Computed values

Formula	Symmetry	System	Method	Remark	Calculated Eg [eV]	observed
Ti6Nb3FeRu2	Cmmm	-4.5% axial strain in the [100] direction	r2SCAN	-	0.00	-
Rb2MnF5	P4/mmm	-	HSE06	-	3.00	-
Ta4NbMo5	P4/mmm	-	SCAN	-	0.00	-
SmNiRuGe2	I-4m2	at 1.5 GPa	MVS	-	0.00	-
CaIn2Sb	P4/mmm	-	LAK	-	0.00	-
Ga2Al3NP4	R3m	-	r2SCAN	-	0.74	-
POCl3	Pmn2_1	at 3 GPa	B3LYP	-	6.69	-
NiGeO2	P1	at 2 GPa	PBEsol	doubtful: the gap is so narrow that the bands may be crossed or inverted	0.02	-
Al2GaP2As	Immm	at 10 GPa	HSE06	-	0.00	-
InSb	P6_3/mmc	-	HSE06	-	0.00	InSb (sphalerite, F-43m): band gap = 0.17 eV (300 K, direct)
Au2MgZn	P4/mmm	-	PBEsol	-	0.00	-
Sr3VN3	Cmcm	-	PBEsol	-	0.62	-
MoP2	Cmc2_1	-	TPSS	-	0.00	band gap = 0 eV (orthorhombic Cmc21, metallic, no gap)
LaSO	Cmce	(010) in-plane biaxial strain of -1.2%	PBE0@PBE	-	3.38	unstrained LaSO (Cmce): band gap = 2.56 eV (powder, diffuse reflectance)
CaNbVO6	P-1	P-1 site ordering, fraction of unlike pairs = 67%	Hartree-Fock	-	12.83	-
PbCd2Se3	C2/c	-	HSE06	-	0.49	-
C6H8N3O5Re	P-1	-	HSE06+D3(BJ)	-	4.46	-
SC16 GaAs	Pa-3	-4.5% axial strain in the [111] direction	PBEsol+D3(BJ)	-	0.00	unstrained GaAs (sphalerite, F-43m): band gap = 1.43 eV (at Γ)
NaAlS2	R3m	lattice fixed to that of AgAlS2	vdW-DF-C09	-	2.50	-
Ta2NbW5	Fmmm	-	rev-vdW-DF2	-	0.00	-
C4H12I4N2	P-1	-	rVV10	-	1.50	-
Sn2Pb2GeSTe4	Imm2	+1% biaxial strain in the (001) plane	LDA	-	0.59	-
Sr3Au2Sn3Pb	P-1	P1 site ordering, fraction of unlike pairs = 0%	HSE06	-	0.00	-
Pb3Zn3Se4Te2	P3m1	-	AM05	-	0.59	-